Simulation summary

DFT-LDA predicts that a neutral Pb-on-Se antisite in Pb2SSe (space group R-3m) (28-atom cell, from the pure elements) (remark: doubtful: it includes the strain energy of another functional's geometry) has a formation energy of 2.63 eV. DFT (PBEsol) gives a (110) slab of Heusler ScCu2In (4.5 Å film) a near-Fermi-level density of states (DOS, window half-width ≈ 0.2 eV) of 0.653 states/eV per atom. PBE+D3(BJ) predicts that a neutral gallium interstitial in hexagonal ordered In0.5Ga0.5S0.5Se0.5 (space group P-6m2, no. 187) (32-atom cell) has a max. displacement of host atoms of 0.246 Å. PW91 predicts that alpha-Li2O has a calculated band gap of 5.00 eV. In experiments on it, the band gap is 8.0 eV. PET-OMAD-S (machine-learned potential) gives the (11-20) surface of CdHg2Te3 (space group P3m1) (6.9 Å film) a γ_surf of 0.21 J m-2. r²SCAN+rVV10 predicts that a (010) slab of monoclinic N1 Ni3 Ru1 (space group C2/m, no. 12) (8.9 Å film) (remark: doubtful: it includes the strain energy of another functional's geometry) has a γ_surf of 2.85 J m-2. DFT (PBEsol) gives a (110) slab of Te1 Zn1 (13.1 Å film) a CBM depth below vacuum of 3.75 eV. As measured, Te1 Zn1 (zincblende, F-43m) has an electron affinity of 3.53 eV. PW91 gives triclinic Ge2 O2 S4 Sn1 (space group P1, no. 1) (remark: doubtful: it includes the strain energy of another functional's geometry) a SnGe2O6–SnGe2S6 mixing energy (C2 endmembers as reference) of 32.09 meV per atom. DFT (PBE) predicts that an isolated sheet of Hf1 O2 has a CBM depth below vacuum of 3.06 eV. PET-MAD-S 1.6 (machine-learned potential) predicts that 15R-ZnS has a formation energy from the elements of -1.02 eV atom⁻¹. Experiment gives ZnS (sphalerite, F-43m) a formation enthalpy of -202.9 kJ/mol (298 K). DFT (PBE) gives Ru2GaP (space group P21) a softest optical mode frequency at q = 0 (negative if unstable) of 128.2 cm⁻¹. DFT (PBE) predicts that a (100) film of InBi (about 10 Å thick, with P for the outermost Bi) (remark: doubtful) has a near-Fermi-level density of states (DOS, window half-width ≈ 0.2 eV) of 0.287 states/eV per atom.